First-principles data

Compound  Space group  measured  Theory  Result
SnO  Pbcm, #57  SnO (P4/nmm): band gap = 0.7 eV  r2SCAN  r2SCAN gap without the coupling 1.92 eV
CuGa$_8$  I4/mmm, #139  -  r2SCAN  states at the Fermi level 0.30 per eV per atom
AlNb$_4$Te$_4$  Pbam, #55  -  r²SCAN+rVV10  nearest neighbours (Al–Al) 2.43 Å; nearest neighbours (Al–Nb) 2.67 Å; nearest neighbours (Nb–Te) 2.83 Å
CdZn$_2$O$_3$  Cc, #9  -  r2SCAN  elastic constant (C44) 28.6 GPa; elastic constant (C55) 24.9 GPa; elastic constant (C66) 38.3 GPa; elastic constant (C15) 19.8 GPa; elastic constant (C25) -15.2 GPa; elastic constant (C35) 0.8 GPa
ordered Hf$_{0.5}$Ti$_{0.5}$As  P6$_3$mc, #186  -  r2SCAN  resistivity times mean free path along worst axis 38.9 ×10⁻¹⁶ Ω m²
C9H9ClN4O  P-1  -  r²SCAN+rVV10  electrons per atom (filled shells, C 2p) 2.7; band centre from the valence band top (filled shells, C 2p) -5.27 eV; electrons per atom (filled shells, H 1s) 0.6; band centre from the valence band top (filled shells, H 1s) -6.05 eV; electrons per atom (filled shells, O 2p) 4.7; band centre from the valence band top (filled shells, O 2p) -3.72 eV
Co$_5$Zn$_3$  Cmmm, #65  -  r2SCAN  volume 11.8 Å³ per atom
Co$_3$Mn$_3$Ti$_2$O$_{16}$  Cm, #8  -  r²SCAN+U  nearest neighbours (Co–O) 1.85 Å; nearest neighbours (Ti–O) 1.87 Å; nearest neighbours (Mn–O) 1.88 Å
BaAg$_2$Ta$_2$O$_7$  I4/mmm, #139  -  r2SCAN  mean Bader basin volume (Ag) 19.0 Å³; mean Bader basin volume (Ba) 20.1 Å³; mean Bader basin volume (Ta) 9.2 Å³; mean Bader basin volume (O) 13.4 Å³
Tb$_3$Ru$_2$Ge$_3$  Cmcm, #63  -  r2SCAN  states at the Fermi level per eV per atom of its element (Tb 5d) 0.42; states at the Fermi level per eV per atom of its element (Ru 4d) 0.54; states at the Fermi level per eV per atom of its element (Ge 4s) 0.020; states at the Fermi level per eV per atom of its element (Ge 4p) 0.19
Ta$_4$MnCo  I422, #97  -  r2SCAN  states at the Fermi level per eV per atom of its element (Ta 5d) 0.81; states at the Fermi level per eV per atom of its element (Mn 3d) 0.70; states at the Fermi level per eV per atom of its element (Co 3d) 0.60
Y$_2$Sc$_3$Pd$_4$Si$_6$  Immm, #71  -  r2SCAN  states at the Fermi level 0.29 per eV per atom